Computed values

Ge2Bi2S5 (space group Cm, No. 8) was studied in MACE-MPA-0 (machine-learned potential), where its lowest Γ-point phonon frequency excluding acoustic modes (imaginary reported as negative) equals -109.6 cm⁻¹.
Ba4SrCaN2Bi2 (space group Cmmm, No. 65) was studied in SOGGA, where its Voigt–Reuss–Hill shear modulus equals 30.68 GPa, its aggregate Young's modulus Y (VRH) equals 74.40 GPa, its Poisson's ratio from the Hill-averaged bulk and shear moduli equals 0.212, its polycrystalline P-wave velocity equals 3.686 km s⁻¹, its transverse sound velocity vt of the polycrystalline aggregate equals 2.227 km s⁻¹ and its Debye characteristic temperature from elastic data equals 235.5 K.
Within DFT-LDA, B2PN (space group Amm2, No. 38) is found to have a lowest Γ-point phonon frequency excluding acoustic modes (imaginary reported as negative) of 127.7 cm⁻¹.
BiSb3Te6 (space group C2, No. 5) was studied in DFT (PBEsol), where its crystallographic density Dx equals 7.171 g/cm³ and its avg. NN distance rNN equals 3.087 Å.
Ta4FeP (space group P4/mcc) (+1.2% biaxial strain in the (001) plane) was studied in PBEsol+DMFT, where its largest screened d-shell local moment in the paramagnetic phase equals 0.267 μ_B, its largest unscreened (instantaneous) d-shell local moment equals 1.751 μ_B and its m*/m_band equals 1.096.
Within HSE06 hybrid DFT, Pb2Hg3SnS6 (space group P3m1, No. 156) (lattice fixed to that of Pb2Cd3SnS6) is found to have a calculated band gap of 0.00 eV.
Ta2Si (ditantalum silicide) (space group I4/mcm, No. 140) (ε_[100] = +0.8%, uniaxial) was studied in HSE06 hybrid DFT, where its average volume per atom equals 16.0 Å³ per atom.
Cd3InTa2Pd18 (space group I4mm, No. 107) was studied in PET-OMAD-S (machine-learned potential), where its incompressibility equals 169 GPa.
Within optB88-vdW, Mo2VTe6 (space group C2/m, No. 12) (remark: doubtful: it includes the strain energy of another functional's geometry) is found to have a formation energy from the elements of -0.20 eV atom⁻¹.
Within SOGGA, NbRhAl5 (space group P4/mmm, No. 123) is found to have an average volume per atom of 15.9 Å³ per atom.
Within MACE-MPA-0 (machine-learned potential), Ti2Ni3Si4 (space group P-3m1, No. 164) is found to have an average volume per atom of 14.3 Å³ per atom.
Fe3Mn2Pt4Ni3 (space group P2/m, No. 10) was studied in DFT (PBEsol) (remark: not the ground state), where its average Mn-site bond length (12 nearest neighbors) equals 2.608 Å.
Within DFT (PBEsol), AgCu4NiSn2 (space group Pm) (-1% biaxial strain in the (010) plane) is found to have an electronic DOS in a window of about ±0.2 eV centered on the Fermi energy of 0.377 states/eV per atom, an E_strain of 1.772 meV/atom and a direction-averaged in-plane stress σip (positive for tension) of -1.745 GPa.
Within PBEsol+DMFT, Ru2Ir9Co (space group P4/mmm, No. 123) (+1.2% equibiaxial strain in (001)) is found to have a largest screened d-shell local moment in the paramagnetic phase of 0.405 μ_B, a largest unscreened (instantaneous) d-shell local moment of 1.568 μ_B and a m*/m_band of 1.147.
MoRu5 (space group Cmmm, No. 65) (at 1.5 GPa) was studied in vdW-DF-cx, where its average volume per atom equals 13.8 Å³ per atom.
Within PET-MAD-S 1.6 (machine-learned potential), InAl3P3Sb (space group Pmm2) is found to have a lowest Γ-point phonon frequency excluding acoustic modes (imaginary reported as negative) of 64.49 cm⁻¹.
Within r2SCAN meta-GGA, RbErS2 (space group R-3m, No. 166) (at 6 GPa) is found to have an average volume per atom of 24.3 Å³ per atom. In experiments on RbErS2 (R-3m) at ambient pressure, the volume is 26.67 Å³/atom (293 K, diffraction).
Within r2SCAN meta-GGA, Sr2RuAuZn6 (space group C2/m) is found to have an average volume per atom of 22.2 Å³ per atom.
Li2HfF6 (lithium hexafluorohafnate) (space group P-31m, No. 162) (at 3 GPa) was studied in HISS+SOC, where its calculated band gap equals 11.09 eV.
CoAu2Ni2 (space group I4mm, No. 107) (lattice fixed to that of CoPd2Ni2) was studied in PBEsol+DMFT, where its largest screened d-shell local moment in the paramagnetic phase equals 1.251 μ_B, its largest unscreened (instantaneous) d-shell local moment equals 1.708 μ_B and its m*/m_band equals 3.084.
W2Ag (space group Fmmm, No. 69) was studied in PET-OMAD-S (machine-learned potential), where its formation energy from the elements equals 0.38 eV atom⁻¹.
Within optPBE-vdW, K2LiBi (space group Cmcm, No. 63) (remark: without LO-TO splitting) is found to have a highest Γ-point phonon frequency of 418 cm⁻¹.
Within OFR2, B2 MnPd (space group Pm-3m) (+1.2% biaxial strain in the (001) plane) (remark: not the ground state) is found to have an electronic DOS in a window of about ±0.2 eV centered on the Fermi energy of 0.442 states/eV per atom, a mean Fermi velocity ⟨vF⟩ of 5.921 10⁵ m/s, a degree of spin polarisation around EF of -42.69 %, a maximum local spin moment of 3.996 μ_B and a direction-averaged in-plane stress σip (positive for tension) of -1.469 GPa. Experiment gives unstrained MnPd (P4/mmm) an ordered moment of 4.4 μB (for Mn, neutron diffraction).
In6As5Sb (space group P3m1, No. 156) was studied in r2SCAN meta-GGA, where its Voigt–Reuss–Hill shear modulus equals 26.34 GPa, its aggregate Young's modulus Y (VRH) equals 68.05 GPa, its second-order elastic constant C11 equals 94.12 GPa, its second-order elastic constant C12 equals 38.07 GPa, its second-order elastic constant C13 equals 30.49 GPa and its second-order elastic constant C33 equals 103.6 GPa.
SnPtS4 (space group P2/c, No. 13) was studied in PET-OMat-S (machine-learned potential), where its formation energy from the elements equals -0.41 eV atom⁻¹.
Au2CoSn (space group Fm-3m, No. 225) was studied in optPBE-vdW (remark: not the ground state; without LO-TO splitting), where its highest Γ-point phonon frequency equals 119 cm⁻¹.
Cd2As2O7 (space group P-1) was studied in rSCAN, where its average volume per atom equals 13.8 Å³ per atom. Experimentally, Cd2As2O7 (C2/m) has a volume of 13.55 Å³/atom (293 K, diffraction).
Within DFT (PBEsol), Y3As2Bi (space group P-3m1, No. 164) (P-3m1 ordering, 17% unlike pairs) is found to have an electronic DOS in a window of about ±0.4 eV centered on the Fermi energy of 0.189 states/eV per atom and an E_rel (reference: P-3m1 ordering, 33% unlike pairs) of 0.157 meV/atom.
Within DFT (PBEsol), Ag2HgSiSe3Te (space group Cm, No. 8) (-0.75% equibiaxial strain in (010)) is found to have an average volume per atom of 26.2 Å³ per atom.
Rb6Fe2O5 (space group Cm, No. 8) was studied in DFT (PBEsol), where its maximum local spin moment equals 2.890 μ_B.
CaHgGe (space group Pnma, No. 62) was studied in MS1 (remark: doubtful), where its n at 589 nm equals 4.019 and its extinction coefficient at 589 nm equals 3.873.
Within r2SCAN meta-GGA, B3AlAs4 (space group Amm2, No. 38) is found to have a lowest Γ-point phonon frequency excluding acoustic modes (imaginary reported as negative) of 90.07 cm⁻¹.